Zr4V3CrGe4 (space group C2/m), at 5 GPa by DFT (r2SCAN) (remark: without LO-TO splitting) => highest zone-center phonon frequency 324 cm-1
tetragonal TiNiGa (space group I4mm) by DFT (PBEsol) (remark: without LO-TO splitting) => highest zone-center phonon frequency 263 cm-1
orthorhombic Ga₂STe₂ (space group Imm2) by DFT (r2SCAN) (remark: without LO-TO splitting) => highest zone-center phonon frequency 371 cm-1
orthorhombic Li₃Ti₃Ir₃SnSi₂ (space group Imm2), biaxially strained by +2.25% in the (100) plane, cell otherwise fixed by hybrid DFT (HSE06) (remark: without LO-TO splitting) => highest zone-center phonon frequency 477 cm-1
CuInSe2 (space group R3m) by PET-OMAD-S (machine-learned potential) (remark: without LO-TO splitting) => highest zone-center phonon frequency 229 cm-1; vs expt.: CuInSe2 (I-42d): highest zone-centre phonon = 212 cm⁻¹ (unpolarised far-infrared reflectivity)
tetragonal TiPt₂Ag (space group I4/mmm) by PET-OMat-S (machine-learned potential) (remark: without LO-TO splitting) => highest zone-center phonon frequency 224 cm-1
orthorhombic MnCoNi₄ (space group Pmm2) by DFT (r2SCAN) (remark: without LO-TO splitting) => highest zone-center phonon frequency 278 cm-1
tetragonal Pd₂CuSn (space group I4/mmm), (010)-plane biaxial strain: -1.5% by DFT (PBEsol) (remark: without LO-TO splitting) => highest zone-center phonon frequency 203 cm-1
trigonal Al₂Tl₂SSe₃ (space group P3m1) by DFT (r2SCAN) (remark: without LO-TO splitting) => highest zone-center phonon frequency 392 cm-1
Rb2ZnSnTe4 (space group I-42m), on the lattice of Rb2ZnGeTe4 by PET-OMAD-S (machine-learned potential) (remark: without LO-TO splitting) => highest zone-center phonon frequency 198 cm-1
hexagonal BBr₃ (space group P6₃/m), P = 3 GPa by rVV10 (remark: without LO-TO splitting) => highest zone-center phonon frequency 761 cm-1
PdAuCuSn2 (space group P3m1) by DFT (PBEsol) (remark: without LO-TO splitting) => highest zone-center phonon frequency 198 cm-1
CrB-type NbB (space group Cmcm), +4.5% shear deformation between [001] and [010] by DFT (PBEsol) (remark: without LO-TO splitting) => highest zone-center phonon frequency 652 cm-1
rhombohedral ordered InAs₀.₂₅Sb₀.₇₅ (space group R3m) by PET-OMAD-S (machine-learned potential) (remark: without LO-TO splitting) => highest zone-center phonon frequency 204 cm-1
rhombohedral ScSb₃SeTe₅ (space group R3m) by rVV10 (remark: without LO-TO splitting) => highest zone-center phonon frequency 213 cm-1
monoclinic MgSnO₃ (space group P2₁/m) by optB88-vdW (remark: without LO-TO splitting) => highest zone-center phonon frequency 680 cm-1
Sn2ZrSiO6 (space group R3) by r2SCAN+rVV10 (remark: without LO-TO splitting) => highest zone-center phonon frequency 707 cm-1
tetragonal Hf₂Pd₃Ag (space group P4mm) by BEEF-vdW (remark: without LO-TO splitting) => highest zone-center phonon frequency 179 cm-1
tetragonal WPd₂Ag (space group P4/mmm), biaxially strained by +1.5% in the (001) plane, cell otherwise fixed by DFT (PBEsol) (remark: without LO-TO splitting) => highest zone-center phonon frequency 204 cm-1
chalcopyrite ZnGeP₂, (001)-plane biaxial strain: -1.5% by DFT (PBEsol) (remark: without LO-TO splitting) => highest zone-center phonon frequency 394 cm-1; vs expt.: unstrained ZnGeP2 (I-42d): highest zone-centre phonon = 399 cm⁻¹ (optical phonon spectroscopy)
tetragonal Ba₃In₂O₆ (space group I4/mmm), (110)-plane biaxial strain: -2% by DFT (r2SCAN) (remark: without LO-TO splitting) => highest zone-center phonon frequency 595 cm-1
tetragonal GdFe₂Si₂ (space group I4/mmm), lattice parameters set to LaFe₂Si₂ values by DFT (r2SCAN) (remark: doubtful; without LO-TO splitting) => highest zone-center phonon frequency 405 cm-1
211 MAX phase Ta₂AlC, (112̄0)-plane biaxial strain: -3% by DFT (PBEsol) (remark: without LO-TO splitting) => highest zone-center phonon frequency 737 cm-1
tetragonal AgGa₃As₂Se₂ (space group P4̄m2) by DFT (PBEsol) (remark: without LO-TO splitting) => highest zone-center phonon frequency 269 cm-1